Calculated properties

formula	symmetry	system	theory	remark	result	experimental value
hafnium zirconium carbide (HfZrC)	Pmn21	substitutional Mo on the Hf site (MoHf), site fraction 1/8	PBE	doubtful: it includes the strain energy of another functional's geometry	substitution energy 0.68 eV	-
intermetallic W3Mo (0 1 0) surface	Cmmm	film thickness 8.9 Å	WC	-	density of states within about 0.2 eV of the Fermi level 0.688 states/eV per atom	-
Rb2Zn3GeAs4	C222	S substituting for As, 12.5% S	PBEsol	-	lattice constant a 5.822 Å; lattice constant b 14.33 Å; lattice constant c 5.817 Å; mean distance from the doped site to its 4 nearest neighbours 2.515 Å; change in volume per atom 0.399 %	-
TaPtAs2Br2	Pm	-	PBE+D3(BJ)	-	lattice constant a 5.912 Å; lattice constant b 3.265 Å; lattice constant c 7.462 Å; density 8.502 g/cm³; mean distance to the nearest neighbour 2.581 Å; β of the conventional cell 111.6 °	-
CdMgS2	P3m1	(11-20) surface, 8.2 Å film	HSE06@PBE	-	calculated smallest direct gap 3.498 eV	-
Bi4SSeTe4	C2/m	nanosheet, 1 monolayer	PBE+D3(BJ)	-	energy of formation -0.23 eV per atom	-
nickel arsenide (NiAs)	-	(11-20) thin film, approximately 7 Å thick	PBEsol	-	lattice constant a 4.951 Å; lattice constant b 6.236 Å; mean distance to the nearest neighbour 2.329 Å; height between the outermost atoms 5.520 Å	-
FePtNi6	P4/mmm	-	r2SCAN	-	density of states within about 0.4 eV of the Fermi level 0.917 states/eV per atom; spin polarisation near the Fermi level -64.47 %; largest spin moment on one atom 3.107 μB	-
CrF2	P21/c	(010) surface, 4.6 Å film	PBEsol	-	mean distance to the nearest neighbour 1.965 Å; distance between the film's outermost nuclei 3.880 Å; shortest distance between two atoms 1.947 Å	-
LaSO (1 1 0) surface	Cmce	film thickness 13.4 Å	rSCAN	-	ionization potential 3.77 eV	-
scandium nitride (ScN)	I4/mmm	(001) biaxial strain, ε_∥ = -3%	PBE	-	lattice constant a 3.094 Å; lattice constant c 4.602 Å	-
zirconium tungsten titanium silicide (Zr2W3Ti3Si8)	Pmm2	-	WC	-	density of states within about 0.4 eV of the Fermi level 0.565 states/eV per atom	-
AuAsTe2 (11-20) surface	P3m1	film thickness 9.4 Å	PBE	doubtful	density of states within about 0.2 eV of the Fermi level 0.131 states/eV per atom	-
intermetallic Ti3Ta3Ru4Cu2	P-3m1	substitutional Sc on the Ti site (ScTi) (14-fold site), dopant: Sc, 8.33%	PBE	-	density of states within about 0.4 eV of the Fermi level 0.609 states/eV per atom	-
cubic Laves phase HfZn2	-	-	r2SCAN	-	lattice constant a 7.280 Å	a = 7.32 Å (experimental value quoted from Drašner and Blažina)
manganese phosphide (MnP)	-	(100) thin film, ≈8 Å thick, P → B substitution at the outermost P sites	PBE	-	work function 4.85 eV	-
gamma-InSe	R3m	-	HSE06@PBE	-	calculated band gap 0.85 eV	band gap 1.32 eV (rhombohedral, indirect)
ScAlN2	P3m1	(11-20) surface, 10.0 Å film	PBEsol	-	surface energy 1.55 J/m²	-
rocksalt SnSb (0 0 1) surface	Fm-3m	film thickness 12.4 Å	PBE	-	surface energy 0.22 J/m²	-
Ga5AlN4P2	P3m1	-	PBE	-	density of states within about 0.4 eV of the Fermi level 0.060 states/eV per atom	-
orthorhombic GeSe	-	nanosheet, 3-layer	HSE06@PBE	-	calculated smallest direct gap 1.442 eV	GeSe (Pnma): smallest direct gap 1.52 eV (nanostructure, 4 layers, diffuse reflectance)
In2Ga2SbP3	Cmm2	-	r2SCAN	-	hole mass (harmonic mean over directions) 0.122 m_e; shear modulus (Hill average) 37.71 GPa; Young's modulus (Hill average) 95.31 GPa; highest zone-centre vibration of the computed cell 325.9 cm⁻¹; energy of mixing from In4SbP3 and Ga4SbP3 in the P-43m structure 24.47 meV/atom; Poisson's ratio (Hill average) 0.264	-
tungsten molybdenum telluride (WMoTe4)	-	substitutional P on the Te site (PTe) (site 2 of 4) in a sheet, dopant: P, 6.25%	optB88-vdW	doubtful	work function 4.61 eV	-
Sn2Si4C5Ge	Cm	neutral vacancy on the C sublattice (VC) (site 4 of 5), supercell of 36 atoms	LDA	-	density of states within about 0.4 eV of the Fermi level 0.041 states/eV per atom	-
TlGaSeTe	R3m	nanosheet, 2-layer	r2SCAN+D3(BJ)	-	mean distance to the nearest neighbour 2.658 Å; height between the outermost atoms 13.63 Å; mean spacing of the layers 8.427 Å	-
cesium osmium oxide (CsOs2O6)	I41/amd	substitutional N on the O site (NO), site fraction 1/24	r2SCAN+D3(BJ)	-	substitution energy 2.21 eV	-
VRuSi	F-43m	(110) surface, 4.0 Å film	PET-OMat-S (machine-learned potential)	-	surface energy 1.84 J/m²	-
GaAl5P3As3	P3m1	neutral interstitial P (P_{i}), 48-atom cell, μ_i = μ_i(pure element)	r2SCAN	-	defect formation energy 3.49 eV	-
Sc2InAlN4	Pmm2	Sn substituting for Al, 1 in 4	r2SCAN	-	lattice constant a 3.164 Å; lattice constant b 4.519 Å; lattice constant c 6.312 Å; mean distance from the doped site to its 6 nearest neighbours 2.243 Å; change in volume per atom 1.999 %	-
aluminum arsenide (AlAs)	-	(110) thin film, ≈14 Å thick, As → P substitution at the outermost As sites	PBE+D3(BJ)	-	calculated smallest direct gap 1.367 eV	-
intermetallic Hf4PtCd	-	(100) thin film, t_film ≈ 12 Å, surface ∥ parent {001}_tet	r2SCAN	-	density of states within about 0.2 eV of the Fermi level 0.959 states/eV per atom	-
titanium tantalum carbide (TiTaC2)	Pmmn	substitutional vanadium on the Ti site, site fraction 1/8	PET-OMat-S (machine-learned potential)	-	substitution energy 1.20 eV	-